PbBr2 (lead bromide) (space group Pnma) was studied in rev-vdW-DF2, where its length of lattice vector a equals 7.549 angstrom, its cell parameter along the b axis equals 4.470 angstrom, its lattice constant c equals 12.97 angstrom, its density ρ equals 5.569 g/cm3, its mean nearest-neighbour distance equals 3.055 angstrom and its mean interlayer d-spacing equals 6.486 angstrom. As measured, PbBr2 (orthorhombic, Pnma) has a density of 6.69 g/cm³ (298 K).
Bi substituting for Sn in TiSnS4 (space group P3m1) (1 in 4) was studied in PBE+D3(BJ), where its length of lattice vector a equals 3.564 angstrom, its lattice constant c equals 11.45 angstrom, its average bond length at the dopant site (6 nearest neighbors) equals 2.667 angstrom and its relative change in volume per atom equals 1.579 %.
The point defect As_S (next to 6 Ca) in BaCa2S3 (barium calcium sulfide) (space group P-3m1) (1 in 12) was studied in GGA-PBEsol, where its length of lattice vector a equals 4.197 angstrom, its lattice constant c equals 10.16 angstrom, its average bond length at the dopant site (6 nearest neighbors) equals 2.944 angstrom and its relative change in volume per atom equals 1.473 %.
Within GGA-PBEsol, the point defect S_Se in La2O2Se (space group P-3m1) (1 in 6) is found to have a length of lattice vector a of 4.046 angstrom, a lattice constant c of 7.061 angstrom, an average bond length at the dopant site (6 nearest neighbors) of 3.058 angstrom and a relative change in volume per atom of -0.737 %.
D022 NbAl3 (space group I4/mmm) was studied in GGA-PBEsol, where its length of lattice vector a equals 3.824 angstrom and its lattice constant c equals 8.569 angstrom. Measurements on it find a = 3.841, c = 8.609 Å (D0_22).
ordered Cd0.5Hg0.5Se (space group P-4m2) (under +0.5% of biaxial strain in the (001) plane) was studied in GGA-PBE, where its length of lattice vector a equals 4.435 angstrom and its lattice constant c equals 6.181 angstrom.
Within GGA-PBEsol, NbCrGe (niobium chromium germanide) (space group P-62m) is found to have a length of lattice vector a of 6.689 angstrom, a lattice constant c of 3.324 angstrom, a density ρ of 8.413 g/cm3, a mean nearest-neighbour distance of 2.499 angstrom and a minimum interatomic distance of 2.389 angstrom.
Within PBE+D3(BJ), Cl substituting for S in Hf2SSe2Te (space group P3m1) (under +1.2% of biaxial strain in the (0001) plane (on the ordered crystal's own axes), 1 in 4) is found to have a length of lattice vector a of 3.755 angstrom, a lattice constant c of 12.30 angstrom, an average bond length at the dopant site (3 nearest neighbors) of 2.698 angstrom and a relative change in volume per atom of 0.233 %.
The point defect N_O (site 7 of 8) in ordered Mg0.5Zn0.5O (space group P3m1) (4.17% N) was studied in LDA, where its length of lattice vector a equals 3.229 angstrom, its lattice constant c equals 20.32 angstrom, its average bond length at the dopant site (4 nearest neighbors) equals 1.941 angstrom and its relative change in volume per atom equals 0.061 %.
The point defect Ga_Zn (site 1 of 2) in ordered Mg0.25Zn0.75O (space group Amm2) (1 in 12) was studied in GGA-PBE, where its length of lattice vector a equals 3.286 angstrom, its cell parameter along the b axis equals 6.559 angstrom, its lattice constant c equals 9.218 angstrom, its average bond length at the dopant site (4 nearest neighbors) equals 1.910 angstrom and its relative change in volume per atom equals 0.729 %.
Within r²SCAN, C15 HfZn2 (space group Fd-3m) is found to have a length of lattice vector a of 7.277 angstrom. In the lab, HfZn2 (Fd-3m) shows a = 7.32 Å (diffraction).
CoZnO2 (cobalt zinc oxide) (space group R-3m) was studied in GGA-PBEsol (remark: not the ground state), where its length of lattice vector a equals 2.934 angstrom and its lattice constant c equals 15.14 angstrom.
Sn3S2Se4 (space group P3m1) was studied in PBE+D3(BJ), where its length of lattice vector a equals 3.783 angstrom and its lattice constant c equals 17.82 angstrom.
Within GGA-PBE, a (001) surface slab of Cu-Ni-Sn compound CuNi3Sn2 (about 13 Å thick ({001} on the underlying tetragonal axes)) is found to have a length of lattice vector a of 3.609 angstrom, a cell parameter along the b axis of 3.879 angstrom, a mean nearest-neighbour distance of 2.545 angstrom and a distance between the outermost atomic planes of 10.52 angstrom.
ZrTi3Si8 (space group Amm2) was studied in r²SCAN, where its length of lattice vector a equals 7.178 angstrom, its cell parameter along the b axis equals 3.574 angstrom and its lattice constant c equals 13.89 angstrom.
Within r²SCAN, TiP-type ZrAs (space group P63/mmc) is found to have a length of lattice vector a of 3.831 angstrom and a lattice constant c of 12.90 angstrom. In the lab, ZrAs (P63/mmc) shows a = 3.804, c = 12.867 Å (diffraction).
Within GGA-PBE, the point defect Ge_Al (site 1 of 2) in In3Ga3Al2N8 (indium gallium aluminum nitride) (space group Cm) (1 in 4) is found to have a length of lattice vector a of 22.65 angstrom, a cell parameter along the b axis of 3.329 angstrom, a lattice constant c of 5.785 angstrom, an average bond length at the dopant site (4 nearest neighbors) of 1.975 angstrom and a relative change in volume per atom of 1.232 %.
Within GGA-PBEsol, the point defect O_N in B1 ZrN (1 in 16) is found to have a length of lattice vector a of 4.546 angstrom, an average bond length at the dopant site (6 nearest neighbors) of 2.354 angstrom and a relative change in volume per atom of 0.115 %.
Nb5C2N3 (space group P-6m2) was studied in GGA-PBEsol, where its length of lattice vector a equals 2.972 angstrom and its lattice constant c equals 14.25 angstrom.
B2 YCu was studied in GGA-PBEsol, where its length of lattice vector a equals 3.424 angstrom, its density ρ equals 6.309 g/cm3, its mean nearest-neighbour distance equals 2.965 angstrom and its minimum interatomic distance equals 2.965 angstrom. As measured, it has a = 3.477 Å (300 K).
Within GGA-PBEsol, Ga substituting for Ge (site 2 of 2) in HfZrGe2O8 (space group I-4) (1 in 4) is found to have a length of lattice vector a of 4.881 angstrom, a lattice constant c of 10.47 angstrom, an average bond length at the dopant site (4 nearest neighbors) of 1.859 angstrom and a relative change in volume per atom of 0.860 %.
La2SiO5 (space group P21/c) was studied in GGA-PBEsol, where its length of lattice vector a equals 9.263 angstrom, its cell parameter along the b axis equals 7.533 angstrom, its lattice constant c equals 6.970 angstrom and its lattice parameter β (conventional cell) equals 108.8 degrees. Experimentally, La2SiO5 (P21/c) has a = 9.332, b = 7.509, c = 7.033 Å (monoclinic X1, 298 K, P21/c setting, powder XRD, on the paper's own axes).
Within GGA-PBEsol, the Y-Ni-Al compound Y2Ni2Al (space group Immm) is found to have a length of lattice vector a of 4.128 angstrom, a cell parameter along the b axis of 5.336 angstrom, a lattice constant c of 8.247 angstrom, a density ρ of 5.891 g/cm3, a mean nearest-neighbour distance of 2.629 angstrom and a minimum interatomic distance of 2.483 angstrom.
η-TiNi3 was studied in GGA-PBE, where its length of lattice vector a equals 5.105 angstrom, its lattice constant c equals 8.326 angstrom, its density ρ equals 7.915 g/cm3, its mean nearest-neighbour distance equals 2.517 angstrom and its minimum interatomic distance equals 2.474 angstrom. When it is measured, a = 5.109, c = 8.299 Å (η (hexagonal)).